Computed values

compound, symmetry, system, functional, atomic volume [Å^3/atom], experiment
Lu5Ga3, P63/mcm, no spin, r²SCAN, 23.8, -
TiNiAu, I4mm, -, r²SCAN, 14.4, -
SrGaGe (strontium gallium germanide), "P6₃/mmc, hexagonal", -, r²SCAN, 24.9, -
TaRu, P4/mmm, -, r²SCAN, 15.7, volume = 15.96 Å³/atom (diffraction)
ordered YTe₀.₂₅Se₀.₇₅, "P6₃/mmc, hexagonal", -, r²SCAN, 25.2, -
MgNi2P, Pnma, -, r²SCAN, 12.6, -
Hf₂Se (hafnium selenide), "P6₃/mmc, hexagonal", -, r²SCAN, 20.9, -
FeB₂ (iron boride), "Pnma, orthorhombic", -, r²SCAN, 7.1, FeB2 (P6/mmm): volume = 8.12 Å³/atom (diffraction)
TaB (tantalum boride), "Cmcm, orthorhombic", -, r²SCAN, 11.2, volume = 11.21 Å³/atom (diffraction)
intermetallic Ti₂Sn₃, "Cmce, orthorhombic", -, r²SCAN, 20.9, -
CuN₃ (copper nitride), "I4₁/amd, tetragonal", -, r2SCAN+rVV10, 11.4, -
Mn3N, P6322, -, r²SCAN, 11.9, -
CuIn₃Sb₂Te₂, "P4̄m2, tetragonal", -, r²SCAN, 32.8, -
intermetallic SrMgAg₂, "P6₃/mmc, hexagonal", -, r²SCAN, 26.1, -
Ti₂Se (titanium selenide), "P6₃/mmc, hexagonal", -, r²SCAN, 17.5, Ti2Se (Pnnm): volume = 16.46 Å³/atom (diffraction)
Ca₄OSe₃, "Pmn2₁, orthorhombic", -, r²SCAN, 27.9, -